First-principles data

Sc$_{3}$GaO (No. 221) | DFT (PBEsol) | volume 15.9 Å³/atom
WC-type NbN | DFT-LDA | volume 10.7 Å³/atom; vs lab value: volume 10.44 Å³/atom (diffraction)
LiLuOS (No. 129) | r2SCAN meta-GGA | density 6.361 g/cm³ | mean distance to the nearest neighbour 2.291 Å | lattice constant a 3.762 Å | lattice constant c 8.483 Å | mean distance from the Lu site to its 4 nearest neighbours 2.184 Å
Zr$_{3}$S$_{2}$Se$_{4}$ (No. 164), -2% equibiaxial strain in (0001) | GFN1-xTB (tight binding) (remark: doubtful: it relaxed to a cell whose proportions differ from the given one's by over 8%) | volume 22.9 Å³/atom
GeC (No. 187), -2% equibiaxial strain in (0001) | DFT-LDA | energy relative to the unstrained cell 16.95 meV/atom | mean in-plane stress, positive in tension -11.13 GPa
BaCaIrAgN (Imma) | rev-vdW-DF2 | density of states within about 0.4 eV of the Fermi level 0.390 states/eV per atom
CaLaNi2Si4 (Amm2), +3% biaxial strain in the (100) plane | r2SCAN meta-GGA | lattice constant a 3.936 Å | lattice constant b 4.282 Å | lattice constant c 17.19 Å | density 4.685 g/cm³ | mean distance to the nearest neighbour 2.533 Å | shortest distance from Si to its first shell of neighbours 2.294 Å
InGa5Sb6 (P3m1), -1% biaxial strain in the (10-10) plane | DFT (PBEsol) | volume 29.1 Å³/atom
Al$_{2}$Ge$_{2}$O$_{7}$ (No. 12) | DFT (PBEsol) (remark: without LO-TO splitting) | top optical phonon 1099 cm-1
Cs$_{2}$HgTe (No. 225) | DFT (PBEsol) | volume 42.2 Å³/atom
MoPt2-type VPt$_{2}$, +2% equibiaxial strain in (001) | HSE06 hybrid DFT | volume 14.5 Å³/atom; vs lab value: unstrained VPt2 (Immm): volume 14.39 Å³/atom (diffraction)
Ag$_{2}$ZnSiSSe$_{3}$ (No. 8), -2.4% equibiaxial strain in (100) | DD-r2SCANH | computed band gap 1.92 eV